## Li6F5Br in P2/m, at p = 2 GPa
DFT-PBE results
computed band gap: 3.43 eV

## ordered Li4Si0.5Ge0.5O4 in Amm2, [010] axis strained by +1.6%, remaining dimensions unchanged
HSE06@PBE results
computed band gap: 6.35 eV

## ordered Ge0.9Si0.1 in I-4m2, applied [100]–[001] shear of +2.25%
DFT-PBE results
computed band gap: 0.00 eV

## Li3Cu3PAs in P3m1, uniaxial [1-100] strain of -1%
DFT-PBEsol results
computed band gap: 0.00 eV

## ordered Cd0.5Hg0.5S in P3m1
DFT-PBE results
computed band gap: 0.27 eV

## K2CoI4 in P21/m, (001) biaxial strain, ε = +0.8%
optB88-vdW results
computed band gap: 0.59 eV

## GaAl5N6 in P3m1
GW (G0W0@PBE) results
computed band gap: 4.98 eV

## ZrSe2, atomically thin sheet, +6% in-plane uniaxial strain perpendicular to the shortest lattice vector
GFN1-xTB (tight binding) results
computed band gap: 0.56 eV

## Fe5Rh4Ir in P4/m
DFT-PBE results
computed band gap: 0.00 eV

## AuZn2Sn2 in Ccc2
DFT-PBE results
computed band gap: 0.00 eV

## Pb4SnS2Te3 in C2/m, (001) biaxial strain, ε = -0.5%
DFT-HSE06 results
computed band gap: 0.36 eV

## Ga3AsSb2 in Imm2
r2SCAN+SOC results
computed band gap: 0.19 eV

## Cs4MnAs2Cl12 in R-3m
DFT-PBEsol results
computed band gap: 1.70 eV

## Mo2S3Se in P3m1
vdW-DF-cx results
computed band gap: 0.00 eV
experimental value: Mo2S3Se (alloy, P63/mmc): optical gap 1.79 eV (1 layer, photoluminescence)

## TiWO5 in Pmn21
DFT-PBE results
computed band gap: 0.97 eV

## Li4BN2Cl in P4/mmm
HSEsol results
computed band gap: 3.44 eV